Q: What does PET-OMAD-S (machine-learned potential) give for orthorhombic titanium ruthenium tungsten nitride (TiRuW₂N₄) [Amm2, #38]?
A: The mean atomic volume is 10.0 Å3/atom.

Task: estimate the PET-OMat-S (machine-learned potential) result for MgHg4Se4Te [I-4m2] (+3.6% biaxial strain in the (001) plane).
Answer: mean atomic volume 31.6 Å3/atom

Q: What does mBEEF give for MgCd2S2Te [P3m1] (at 6 GPa)?
A: The mean atomic volume is 25.1 Å3/atom.

Task: estimate the r2SCAN+D3(BJ) result for B<sub>2</sub>S<sub>2</sub>Te<sub>9</sub> [C2, monoclinic].
Answer: mean atomic volume 29.2 Å3/atom

Task: estimate the PET-MAD-S 1.6 (machine-learned potential) result for TiTaSi [I4/mmm, tetragonal].
Answer: mean atomic volume 15.5 Å3/atom

Task: estimate the rev-vdW-DF2 result for WNb<sub>4</sub> [I4/m, tetragonal] (+1.5% biaxial strain parallel to (001)).
Answer: mean atomic volume 17.6 Å3/atom

Q: What does PBEsol give for AgPN<sub>2</sub> [I-42d, tetragonal] (under 4 GPa pressure)?
A: The mean atomic volume is 10.7 Å3/atom.

When CdTe (F-43m) at ambient pressure is measured, the volume is 34.01 Å³/atom (diffraction).
Task: estimate the r2SCAN result for wurtzite cadmium telluride (under 4 GPa pressure).
Answer: mean atomic volume 32.5 Å3/atom

Task: estimate the rVV10 result for PdNiMnSe<sub>6</sub> [P312, trigonal] (remark: not the ground state).
Answer: mean atomic volume 20.4 Å3/atom

Q: What does PBEsol give for Ag<sub>3</sub>Nb [P4/nmm, tetragonal] (remark: doubtful: two programs disagree under PBEsol)?
A: The mean atomic volume is 17.1 Å3/atom.

Task: estimate the HISS result for In4AlPSb4 [R3m].
Answer: mean atomic volume 31.3 Å3/atom

Task: estimate the HSE06 result for Li<sub>2</sub>RbSbBr<sub>6</sub> [R-3, rhombohedral] (-1.6% biaxial strain parallel to (0001)).
Answer: mean atomic volume 34.2 Å3/atom

Q: What does r2SCAN give for Zn<sub>2</sub>SrGe<sub>2</sub> [P-3m1, trigonal]?
A: The mean atomic volume is 22.7 Å3/atom.

In experiments on unstrained SnV3 (Pm-3n), the volume is 14.99 Å³/atom (diffraction).
Task: estimate the r2SCAN result for A15 SnV<sub>3</sub> [Pm-3n, cubic] (-0.5% [110] uniaxial strain).
Answer: mean atomic volume 15.0 Å3/atom

Q: What does PBEsol give for Ta<sub>2</sub>NbHfGe<sub>2</sub> [Cmcm, orthorhombic] (under 10 GPa pressure)?
A: The mean atomic volume is 16.6 Å3/atom.

Q: What does r2SCAN give for NiZnRuTa [Pmmm, orthorhombic]?
A: The mean atomic volume is 13.7 Å3/atom.

Q: What does r2SCAN give for ordered ScAuSn<sub>0.75</sub>Ge<sub>0.25</sub> [P-43m, cubic]?
A: The mean atomic volume is 21.9 Å3/atom.

Q: What does PBEsol give for Heusler SnRu<sub>2</sub>Zr?
A: The mean atomic volume is 16.4 Å3/atom.

Q: What does r2SCAN give for Ta2NbRu [P4/mmm] (-0.75% biaxial strain in the (100) plane)?
A: The mean atomic volume is 16.5 Å3/atom.

Task: estimate the MACE-MPA-0 (machine-learned potential) result for Zn<sub>4</sub>TaTi [P4/mmm, tetragonal].
Answer: mean atomic volume 15.0 Å3/atom

Task: estimate the WC result for ordered Cs<sub>0.5</sub>Rb<sub>1.5</sub>Te [P-4m2, tetragonal].
Answer: mean atomic volume 52.0 Å3/atom

Task: estimate the PBEsol+U result for CdZn3Te4 [P-4m2] (-0.8% biaxial strain in the (001) plane).
Answer: mean atomic volume 29.0 Å3/atom

Q: What does r2SCAN give for ZnCuTiMg [F-43m, cubic] (+1% biaxial strain parallel to (110))?
A: The mean atomic volume is 15.3 Å3/atom.

In experiments on PtSb2 (Pa-3), the volume is 22.28 Å³/atom (diffraction).
Task: estimate the MACE-MPA-0 (machine-learned potential) result for PtSb2 [Fm-3m].
Answer: mean atomic volume 24.6 Å3/atom